Ti₂Cr₂CN₃ (space group Cmm2) was studied in DFT (PBEsol), where its V/N equals 9 Å^3/atom. HfAuZn₄ (space group F-43m) was studied in r2SCAN meta-GGA, where its computed electronic band gap equals 0.0 eV. Within r2SCAN meta-GGA, carbon dioxide phase V is found to have a V/N of 8 Å^3/atom. Measurements on CO2 (Pa-3) find a volume of 14.82 Å³/atom (150 K, diffraction). Within rev-vdW-DF2, VTe2 (space group R3m) (at 1 GPa) is found to have a net magnetization of 0.3 μB/atom. Ag₄Ni₄Bi (space group I4/mmm) was studied in PBEsol+DMFT, where its maximum PM-phase persistent d-shell moment equals 0.379 μ_B, its max. instantaneous d moment equals 1.011 μ_B and its quasi-particle mass in units of the bare band mass equals 2.598. Mg2MnIBr5 (space group Cm) (spins ferromagnetic) was studied in DFT-LDA, where its net magnetization equals 0.6 μB/atom. Within SCAN, TiRh (space group P4/mmm) is found to have a density of states within about 0.2 eV of the Fermi energy of 1.146 states/eV per atom and an average band velocity magnitude at EF of 3.788 10⁵ m/s. Mn₃Fe₃PtNi (space group P4mm) was studied in N12 (remark: doubtful), where its formation energy from the elements equals 0.0 eV per atom.